First-principles data

Q: What does DFT-PBE give for CoLi₂Cl₄ (space group Cmmm) ([010] axis strained uniaxially by +1.5%)?
A: The largest atomic spin magnetic moment is 2.447 μB.
As measured, unstrained CoLi2Cl4 (Cmmm) has an ordered moment of 2.1 μB (for Co, 1.5 K, zero-field neutron powder diffraction).

Task: estimate the DFT-r2SCAN result for CaMnAsBi (space group I4/mmm).
Answer: largest atomic spin magnetic moment 3.906 μB

Q: What does DFT-r2SCAN give for TaTi2VO8 (space group Cm)?
A: The largest atomic spin magnetic moment is 1.762 μB.

Q: What does HSE03 give for HMnO2 (space group Pmn21) (remark: not the ground state)?
A: The largest atomic spin magnetic moment is 3.352 μB.

Task: estimate the PBEsol+U result for rhombohedral bismuth iron oxide (space group R3c) (at a pressure of 4.5 GPa).
Answer: largest atomic spin magnetic moment 4.169 μB
Experimentally, BiFeO3 (R3c) has an ordered moment of 3.9 μB (for Fe, give or take 0.2, including the spin that spreads onto neighbouring oxygen, at 5 K, by inelastic neutron scattering, on a single crystal).

Q: What does PBE+U give for CoAgP₂O₇ (space group P2₁)?
A: The largest atomic spin magnetic moment is 2.770 μB.

Task: estimate the rVV10 result for FeC₂N₂S₂ (space group P1̄).
Answer: largest atomic spin magnetic moment 1.572 μB
As measured, FeC2N2S2 (C2/m) has an ordered moment of 4.95 μB (for Fe, 10 K, neutron powder diffraction).

Task: estimate the PBE+U result for K3CoTi7O17 (space group Cm).
Answer: largest atomic spin magnetic moment 0.000 μB

Task: estimate the DFT-r2SCAN result for Al₈Co₃MgO₁₆ (space group P4̄m2).
Answer: largest atomic spin magnetic moment 2.650 μB

Task: estimate the LDA (VWN) result for MnKH₃ (space group Pm3̄m).
Answer: largest atomic spin magnetic moment 3.609 μB

Q: What does DFT-r2SCAN give for MnCd₂SeTe₂ (space group Imm2) ((001) in-plane biaxial strain of -2%)?
A: The largest atomic spin magnetic moment is 4.290 μB.

Task: estimate the DFT-PBE result for LaCrO3 (space group R-3c).
Answer: largest atomic spin magnetic moment 2.606 μB
In experiments on LaCrO3 (Pnma), the ordered moment is 2.8 μB (powder, for Cr, neutron diffraction).

Task: estimate the DFT-PBEsol result for inverse Heusler AlCoMn₂ ((001) in-plane biaxial strain of +1.6%) (remark: doubtful).
Answer: largest atomic spin magnetic moment 2.486 μB, energy difference ΔE with respect to the unstrained lattice 4.997 meV/atom and average in-plane normal stress (+ tensile, − compressive) 4.499 GPa

Q: What does rSCAN give for a 2D sheet of MnPS₃ (manganese thiophosphate) (using the MnPSe₃ cell parameters)?
A: The largest atomic spin magnetic moment is 4.334 μB.

Q: What does DFT-PBEsol give for MnSr₂TeO₆ (space group I4/m) (remark: not the ground state; doubtful)?
A: The largest atomic spin magnetic moment is 3.892 μB.

Task: estimate the DFT-PBEsol result for MnMgS₂ (space group Cm) (remark: not the ground state).
Answer: largest atomic spin magnetic moment 4.226 μB

Q: What does PBE+D4 give for Na2CuF4 (space group P21/c)?
A: The largest atomic spin magnetic moment is 0.760 μB.

Q: What does PBE+U give for Na2FeGaF7 (space group Imma)?
A: The largest atomic spin magnetic moment is 3.780 μB.

Q: What does rev-vdW-DF2 give for FePS₃ (iron thiophosphate) (space group C2/m) (remark: not the ground state)?
A: The largest atomic spin magnetic moment is 3.108 μB.
As measured, FePS3 (C2/m) has an ordered moment of 4.52 μB (monoclinic layered, single crystal, for Fe, 2 K, single-crystal neutron diffraction).

Task: estimate the DFT-r2SCAN result for a sheet of VMoO5 (-2% uniaxial strain in its plane, at right angles to a shortest lattice vector).
Answer: largest atomic spin magnetic moment 0.629 μB, energy difference ΔE with respect to the unstrained lattice -3.158 meV/atom and uniaxial stress (tension positive) -0.610 N/m

Task: estimate the PBE+U result for V₂TiNa₆F₁₈ (space group P3̄m1).
Answer: largest atomic spin magnetic moment 0.980 μB

Q: What does PBE+U give for EuCo4Sn6 (space group I-42m)?
A: The largest atomic spin magnetic moment is 6.720 μB.

Task: estimate the PBE+U result for SrP₂Cr₂O₈ (space group P1).
Answer: largest atomic spin magnetic moment 3.750 μB

Task: estimate the DFT-r2SCAN result for HgV₄O₁₀ (space group C2/m).
Answer: largest atomic spin magnetic moment 0.780 μB

Q: What does DFT (LDA) give for NaCrO₂ (sodium chromium oxide) (space group C2/m) ((001) in-plane biaxial strain of -4.5%)?
A: The largest atomic spin magnetic moment is 2.745 μB.

Task: estimate the DFT (LDA) result for a sheet of VSe2.
Answer: largest atomic spin magnetic moment 0.640 μB

Q: What does DFT-r2SCAN give for Cr₃AgYO₈ (space group P3m1)?
A: The largest atomic spin magnetic moment is 2.390 μB.

Task: estimate the DFT-PBE result for GdLaO₂Se (space group P3m1).
Answer: largest atomic spin magnetic moment 6.771 μB

Task: estimate the DFT-PBE result for Ni₇Y₃B₂ (space group P6₃/mmc).
Answer: largest atomic spin magnetic moment 0.000 μB

Task: estimate the DFT-HSE06 result for BaMnSb2 (space group I4/mmm) (-0.5% biaxial strain in the (001) plane).
Answer: largest atomic spin magnetic moment 4.310 μB
In experiments on BaMnSb2 (I4/mmm), the ordered moment is 3.95 μB (for Mn, at 4 K, by neutron diffraction, on a single crystal).

Task: estimate the PBE+U result for FeVBO4 (space group Pnma).
Answer: largest atomic spin magnetic moment 3.740 μB

Task: estimate the DFT (LDA) result for spinel cobalt(II) chromite (space group Fd3̄m).
Answer: largest atomic spin magnetic moment 2.649 μB